At the vdW-DF2 level, Bi2OSe2 (Cmc21) shows a computed Eg of 1.09 eV.

According to DFT-PBEsol, LiTi (P4/nmm, #129) has an in-plane ρ0 × λ (⊥ c) of 12.97 10⁻¹⁶ Ω m² and a ρ0λ along c of 10.91 10⁻¹⁶ Ω m².

At the OFR2 level, Mg2ScSb (P4/mmm, #123) shows a N(E) within ~0.2 eV of EF of 0.605 states/eV per atom and a ⟨vF⟩ of 5.240 10⁵ m/s.

According to DFT-PBEsol, PbCd2ZnSe4 (Pm) (+2.4% biaxial strain in the (001) plane, other dimensions held) has a lowest ω_opt(Γ) (< 0 if imaginary) of 22.09 1/cm.

At the optB86b-vdW level, TaNiSi (P-62m) shows a volume per atom of 13.5 Å3/atom.

At the SOGGA level, ZrNi2Zn3 (P6/mmm) shows a volume per atom of 13.7 Å3/atom.

At the DFT-HSE06 level, Si4C3Ge (I-42m, #121) (+0.5% uniaxial strain along [110]) shows a computed Eg of 0.78 eV.

At the PET-MAD-S 1.6 (machine-learned potential) level, Pb2Mg2Cs4As3P (Fmm2, #42) shows a formation energy from the elements of -0.53 eV/atom.

At the DFT-r2SCAN level, Ba2Zn2SiGe (P-6m2) (on the lattice of Ba2Zn2SiSn) shows an average nearest-neighbor distance of 2.941 angstrom and a mean bond length between the Ge site and its 3 nearest neighbours of 2.613 angstrom.

At the DFT-HSE06 level, Mg2SeTe (P4/mmm, #123) shows a formation energy from the elements of -1.13 eV/atom.

According to PET-OMat-S (machine-learned potential), NiV5 (Cmmm, #65) (at 6 GPa) (remark: without LO-TO splitting) has a highest-frequency Γ mode without LO–TO splitting of 306 1/cm.

At the AM05 level, In2AlLaO6 (R-3, #148) shows a computed Eg of 2.57 eV.

At the MACE-MPA-0 (machine-learned potential) level, AlRhRu4Mo2 (R-3m, #166) shows a B0 of 307 GPa.

According to DFT-PBEsol, Pb5S2Se3 (I4/mmm, #139) (remark: doubtful: the gap is so narrow that the bands may be inverted) has a CBM effective mass of 0.11 m_e.

At the BEEF-vdW level, B2 RuV shows a N(E) within ~0.4 eV of EF of 1.767 states/eV per atom.

According to DFT (LDA), Y2Se2Te (Immm, #71) has a formation energy from the elements of -1.75 eV/atom.

At the optB88-vdW level, HfTeSe (C2/m, #12) shows a lowest ω_opt(Γ) (< 0 if imaginary) of 54.69 1/cm.

According to DFT-r2SCAN, mercuric selenide (P42/mnm, #136) has a formation energy from the elements of -0.22 eV/atom. In the lab, HgSe (sphalerite, F-43m) shows a formation enthalpy of -59.413 kJ/mol (298 K).

At the DFT-r2SCAN level, Ag8TiZrSc2 (I4/mmm, #139) shows a volume per atom of 18.2 Å3/atom.

At the SOGGA level, MgHfPd2 (Fm-3m) shows a computed Eg of 0.00 eV.

According to DFT-r2SCAN, Cd6Ga2N (Fm-3m) has a formation energy from the elements of 0.25 eV/atom.

According to PET-MAD-S 1.6 (machine-learned potential), B8 aluminium arsenide (-2.4% biaxial strain in the (0001) plane) (remark: without LO-TO splitting) has a highest-frequency Γ mode without LO–TO splitting of 373 1/cm. When unstrained AlAs (zinc blende, F-43m) is measured, the highest zone-centre phonon is 363 cm⁻¹ (Raman).

According to PET-MAD-S 1.6 (machine-learned potential), BaHfF6 (R-3m) has a B0 of 57 GPa.

At the PET-MAD-S 1.6 (machine-learned potential) level, RuTa3 (P4/mmm, #123) shows a volume per atom of 16.8 Å3/atom.